| compound | space group | system | method | remark | result | measured |
|---|---|---|---|---|---|---|
| rhombohedral As2Ga2S3Te3 | R3m, No. 160 | - | DFT (LDA) | doubtful: the average over energy may be far from the value at the Fermi level itself, and can even change the other way | near-Fermi-level density of states (DOS, window half-width ≈ 0.2 eV) 0.156 states/eV per atom | - |
| hexagonal GaV2C | P6_3/mmc, No. 194 | - | r²SCAN+SOC | - | near-Fermi-level density of states (DOS, window half-width ≈ 0.2 eV) 0.567 states/eV per atom | - |
| tetragonal PtSrGe3 | I4mm, No. 107 | -4.5% equibiaxial strain in (001) | DFT-PBEsol | - | near-Fermi-level density of states (DOS, window half-width ≈ 0.2 eV) 0.249 states/eV per atom; strain-induced change in total energy 33.55 meV/atom; avg. in-plane stress (+ = tension) -6.375 GPa | - |
| orthorhombic HfGe2 | Cmcm, No. 63 | - | DFT (LDA) | - | near-Fermi-level density of states (DOS, window half-width ≈ 0.2 eV) 0.292 states/eV per atom | - |
| Ti7Bi | I4/mmm | - | SCAN | - | near-Fermi-level density of states (DOS, window half-width ≈ 0.2 eV) 1.215 states/eV per atom | - |
| WNb2 | P-1 | on the lattice of WMo2 | DFT-r2SCAN | - | near-Fermi-level density of states (DOS, window half-width ≈ 0.2 eV) 0.821 states/eV per atom | - |
| tetragonal AuRhCo | P4/nmm, No. 129 | - | LDA (VWN) | - | near-Fermi-level density of states (DOS, window half-width ≈ 0.2 eV) 1.351 states/eV per atom; DOS spin polarization near E_F -18.86 %; maximum local spin moment 1.637 μB | - |
| Pt3Cu3Al2 | Pmmm | - | DFT-PBEsol | - | near-Fermi-level density of states (DOS, window half-width ≈ 0.2 eV) 0.234 states/eV per atom; Voigt–Reuss–Hill shear modulus 83.68 GPa; E_Hill 220.6 GPa; VRH Poisson's ratio 0.318; longitudinal acoustic velocity (polycrystalline average) 4.918 km/s; transverse acoustic velocity v_T in polycrystalline form 2.540 km/s | - |
| tetragonal Hf3B2 | P4/mbm, No. 127 | - | DFT (LDA) | - | near-Fermi-level density of states (DOS, window half-width ≈ 0.2 eV) 0.920 states/eV per atom | - |
| Hf2CrMn | Fm-3m | -3% uniaxial strain along [111] | DFT-PBEsol | - | near-Fermi-level density of states (DOS, window half-width ≈ 0.2 eV) 1.127 states/eV per atom; Fermi velocity averaged over the Fermi surface 3.395 10⁵ m/s; DOS spin polarization near E_F -67.00 %; maximum local spin moment 1.677 μB; strain-induced change in total energy 7.465 meV/atom; uniaxial normal stress (compression negative) -4.864 GPa | - |
| cubic Pt7W | Fm-3m, No. 225 | - | rVV10 | - | near-Fermi-level density of states (DOS, window half-width ≈ 0.2 eV) 1.352 states/eV per atom | - |
| rhombohedral CuCo3WTa | R3m, No. 160 | - | r²SCAN+rVV10 | - | near-Fermi-level density of states (DOS, window half-width ≈ 0.2 eV) 0.926 states/eV per atom; DOS spin polarization near E_F -10.49 %; maximum local spin moment 1.863 μB | - |
| tetragonal MoZr2Ge2 | P4/mbm, No. 127 | - | SG4 | - | near-Fermi-level density of states (DOS, window half-width ≈ 0.2 eV) 0.330 states/eV per atom | - |
| V2GaO6 | C2/m | - | DFT-r2SCAN | - | near-Fermi-level density of states (DOS, window half-width ≈ 0.2 eV) 0.290 states/eV per atom; DOS spin polarization near E_F 99.98 %; maximum local spin moment 0.542 μB | - |
| tetragonal Pt8Ru | I4/mmm, No. 139 | - | DFT (LDA) | - | near-Fermi-level density of states (DOS, window half-width ≈ 0.2 eV) 1.804 states/eV per atom | - |
| Ti5Ga2C3 | R-3m | - | DFT (LDA) | - | near-Fermi-level density of states (DOS, window half-width ≈ 0.2 eV) 0.325 states/eV per atom | - |
| orthorhombic Bi3In3Cu | Fmm2, No. 42 | - | vdW-DF2 | - | near-Fermi-level density of states (DOS, window half-width ≈ 0.2 eV) 0.452 states/eV per atom | - |
| orthorhombic WHf3 | Immm, No. 71 | fixed Ta3W cell | WC | - | near-Fermi-level density of states (DOS, window half-width ≈ 0.2 eV) 1.061 states/eV per atom; Fermi velocity averaged over the Fermi surface 4.157 10⁵ m/s | - |
| rhombohedral CoGaF6 | R-3, No. 148 | +1.5% strain along the [0001] axis, no transverse cell relaxation | DFT-r2SCAN | doubtful: the run may have ended in a false, metastable or unconverged electronic or spin state | near-Fermi-level density of states (DOS, window half-width ≈ 0.2 eV) 0.649 states/eV per atom | - |
| Sc2RePt3Si4 | P-4m2 | on the lattice of Y2RePt3Si4 | DFT-r2SCAN | - | near-Fermi-level density of states (DOS, window half-width ≈ 0.2 eV) 0.387 states/eV per atom | - |
| rhombohedral Ag | R-3m, No. 166 | - | SOGGA | - | near-Fermi-level density of states (DOS, window half-width ≈ 0.2 eV) 0.269 states/eV per atom; Fermi velocity averaged over the Fermi surface 13.30 10⁵ m/s | - |
| rhombohedral Ir2Ag3Ti3 | R-3m, No. 166 | - | DFT-HSE06 | - | near-Fermi-level density of states (DOS, window half-width ≈ 0.2 eV) 0.539 states/eV per atom | - |
| orthorhombic InBPSb | P222_1, No. 17 | - | SCAN | doubtful | near-Fermi-level density of states (DOS, window half-width ≈ 0.2 eV) 0.435 states/eV per atom | - |
| Co4Ni4N | I4/mmm | +3.6% uniaxial strain along [001], other dimensions held | DFT-PBEsol | - | near-Fermi-level density of states (DOS, window half-width ≈ 0.2 eV) 1.384 states/eV per atom; DOS spin polarization near E_F -61.49 %; maximum local spin moment 1.320 μB; strain-induced change in total energy 13.34 meV/atom; uniaxial normal stress (compression negative) 11.57 GPa | - |
| tetragonal AlCo2Ti | P4/mmm, No. 123 | fixed TiRu2Al cell | BLYP | - | near-Fermi-level density of states (DOS, window half-width ≈ 0.2 eV) 0.513 states/eV per atom; Fermi velocity averaged over the Fermi surface 3.356 10⁵ m/s; DOS spin polarization near E_F 56.77 %; maximum local spin moment 0.679 μB | unstrained AlCo2Ti (Fm-3m): ordered moment 0.35 μB (for Co) |
| tetragonal USiS | P4/nmm, No. 129 | - | DFT-PBEsol | - | near-Fermi-level density of states (DOS, window half-width ≈ 0.2 eV) 1.504 states/eV per atom; DOS spin polarization near E_F 63.65 %; maximum local spin moment 1.367 μB | - |
| hexagonal SnHf4C2As | P-6m2, No. 187 | - | DFT-r2SCAN | - | near-Fermi-level density of states (DOS, window half-width ≈ 0.2 eV) 0.239 states/eV per atom | - |
| tetragonal CuMnSc2C | P4/mmm, No. 123 | - | DFT-PBEsol | not the ground state | near-Fermi-level density of states (DOS, window half-width ≈ 0.2 eV) 0.957 states/eV per atom; DOS spin polarization near E_F -48.72 %; maximum local spin moment 1.468 μB; magnetocrystalline anisotropy energy density (positive for an easy axis) -0.622 MJ/m³; local orbital moment on the most magnetic species 0.025 μB; Voigt–Reuss–Hill shear modulus 69.17 GPa | - |
| NpSb | Fm-3m | - | DFT-HSE06 | - | near-Fermi-level density of states (DOS, window half-width ≈ 0.2 eV) 1.001 states/eV per atom; DOS spin polarization near E_F 86.61 %; maximum local spin moment 3.620 μB | ordered moment 2.5 μB (polycrystal, for Np) |
| tetragonal CoMn3Y2Ge4 | P-4m2, No. 115 | - | DFT-PBEsol | - | near-Fermi-level density of states (DOS, window half-width ≈ 0.2 eV) 0.641 states/eV per atom; DOS spin polarization near E_F -26.94 %; maximum local spin moment 2.308 μB | - |
| monoclinic Ni2Ca3Sr2 | C2/m, No. 12 | fixed Sr2Ca3Pt2 cell | DFT (LDA) | - | near-Fermi-level density of states (DOS, window half-width ≈ 0.2 eV) 0.449 states/eV per atom | - |
| beta-USi2 | P6/mmm | +3% biaxial strain in the (10-10) plane | DFT-r2SCAN | - | near-Fermi-level density of states (DOS, window half-width ≈ 0.2 eV) 1.249 states/eV per atom; Fermi velocity averaged over the Fermi surface 2.246 10⁵ m/s; DOS spin polarization near E_F 55.00 %; maximum local spin moment 2.035 μB; strain-induced change in total energy 20.19 meV/atom; avg. in-plane stress (+ = tension) 4.100 GPa | - |